## MoTa2C3 [I4/mmm, no. 139]
PET-OMat-S (machine-learned potential) results
K_0: 306 GPa

## TaSi4Ge5 [I-4m2, no. 119]
SevenNet-0 (machine-learned potential) results
K_0: 90 GPa

## B2 CoAl
DFT-PBEsol results
K_0: 194 GPa
lab value: bulk modulus 162 GPa (CsCl type)

## Ge3C [P63mc, no. 186]
GFN1-xTB (tight binding) results
K_0: 93 GPa

## Al3Nb3C5 [P63/mmc, no. 194]
PET-MAD-S 1.6 (machine-learned potential) results
K_0: 208 GPa

## L12 FePd3
DFT-PBEsol results
K_0: 200 GPa
lab value: bulk modulus 188 GPa (atomically ordered cubic (Cu3Au type), single crystal, high-pressure single-crystal neutron diffraction)

## Ga2TeSe [P3m1, no. 156]
PET-OMAD-S+D3(BJ) (machine-learned potential) results
K_0: 36 GPa

## GaScY2N4 [R3m, no. 160]
DFT-PBEsol results
K_0: 186 GPa

## zinc-blende HgSe [F-43m]
Stillinger-Weber (force field) results
K_0: 52 GPa
lab value: bulk modulus 51.7 GPa (zincblende)

## In2PSb [P3m1, no. 156]
PET-OMAD-S (machine-learned potential) results
K_0: 50 GPa

## AlGaBAs3 [P3m1, no. 156]
DFT (r2SCAN) results
K_0: 85 GPa

## Sc [P6/mmm, no. 191]
DFT (r2SCAN) results
K_0: 55 GPa
lab value: Sc (α, hcp, P63/mmc): bulk modulus 56.7 GPa (300 K)

## NiMo2TiSi4 [Pm, no. 6]
SevenNet-0 (machine-learned potential) results
remark: doubtful: it relaxed to a cell whose proportions differ from the given one's by over 8%
K_0: 176 GPa

## NiIr [P4/mmm, no. 123]
DFT (r2SCAN) results
K_0: 299 GPa

## GaAlSb2 [P-4m2]
RPBE results
K_0: 44 GPa

## SnSi3 [P-4m2, no. 115], on the lattice of GeSi3
DFT-PBE results
K_0: 111 GPa

## AlGaNP [R3m, no. 160]
PET-OMat-S (machine-learned potential) results
K_0: 98 GPa

## BiF5 [I4/m, no. 87]
DFT (LDA) results
remark: doubtful: it relaxed to a cell whose proportions differ from the given one's by over 8%
K_0: 39 GPa

## NaGe2 [P-3m1, no. 164]
WC results
K_0: 32 GPa

## NiTaSi [F-43m, no. 216]
MACE-MPA-0 (machine-learned potential) results
K_0: 233 GPa

## CSiO4 [F-43m]
SevenNet-0 (machine-learned potential) results
K_0: 195 GPa

## W5MoN6 [P3m1]
PET-OMAD-S (machine-learned potential) results
K_0: 293 GPa

## Ti3TaO8 [Cmmm, no. 65]
PET-OMat-S (machine-learned potential) results
K_0: 213 GPa

## CdS [F-43m, no. 216], on the lattice of CdSe
DFT (r2SCAN) results
K_0: 33 GPa
lab value: unstrained CdS (P63mc): bulk modulus 59 GPa